compound; space group; system; method; remark; result; experiment
Ni3Pt4Cu; P4/mmm; P = 10 GPa; PBEsol+DMFT; -; "highest long-lived on-site d-electron moment in the paramagnetic (PM) phase 0.309 μB; maximum instantaneous local moment of a d shell 1.056 μB; quasiparticle mass renormalization 1.478"; -
Ti2CoN2; I4/mmm; -; HSE; doubtful; net magnetic moment μ 0.15 μB/atom; -
Zr2SiC; P6_3/mmc; -; r²SCAN; -; volume per atom 16.2 Å³ per atom; -
IrSiP; Pmn2_1; biaxially strained by +0.75% in the (010) plane; r²SCAN; -; "unit-cell parameter a 2.889 angstrom; cell length b 5.263 angstrom; c-axis length 6.062 angstrom; density 9.054 g/cc; average distance from each atom to its closest neighbor 2.325 angstrom; distance from silicon to the closest atom in its first coordination shell 2.300 angstrom"; -
V2TaIr9; P4/mmm; -; SevenNet-0 (machine-learned potential); without LO-TO splitting; highest Γ-point phonon frequency 238 cm^-1; -
CdZrN2; I41/amd; -; mBEEF; -; volume per atom 13.0 Å³ per atom; -
Rb4AgI5; Immm; -; PET-OMat-S+D3(BJ) (machine-learned potential); -; volume per atom 43.5 Å³ per atom; -
ilmenite-type nickel titanate; -; -; HSE; -; net magnetic moment μ 0.00 μB/atom; saturation moment per atom = 0.446 μB (in a saturating field, 1.5 K, pulsed-field magnetisation)
LuAgS2; I4_1md; P = 3 GPa; HSE; -; volumetric change -4.123 %; -
Mo2GaC; R3m; -; GGA-PBEsol; -; theoretical Eg 0.00 eV; Mo2GaC (MAX phase, P63/mmc): band gap = 0 eV (a metal, no gap)
ScNiZnAl; F-43m; -; HSE12; without LO-TO splitting; highest Γ-point phonon frequency 288 cm^-1; -
Mg2InSbO6; R3; uniaxially strained by +2% along [0001]; PET-OMAD-S (machine-learned potential); -; "strain energy per atom 2.630 meV per atom; stress along the uniaxial loading direction (positive for tension) 3.772 GPa"; -